Calculated properties

Task: estimate the DFT-HSE06 result for CGe2Si5 in #121 (+2.25% shear strain between [110] and [001]) (remark: without LO-TO splitting).
Answer: highest Γ-point phonon frequency 698 cm-1

Q: What does SevenNet-0 (machine-learned potential) give for Cr2LaSi2C in #123 (-0.5% uniaxial strain along [001]) (remark: without LO-TO splitting)?
A: The highest Γ-point phonon frequency is 384 cm-1.

Task: estimate the DFT-PBEsol result for CuInSnS4 in I-4 (remark: without LO-TO splitting).
Answer: highest Γ-point phonon frequency 331 cm-1
Measurements on CuInSnS4 (alloy, Fd-3m) find a highest zone-centre phonon of 353 cm⁻¹ (Raman).

Q: What does DFT-r2SCAN give for BaSr2MgSi2O8 in P-3m1 (remark: without LO-TO splitting)?
A: The highest Γ-point phonon frequency is 1013 cm-1.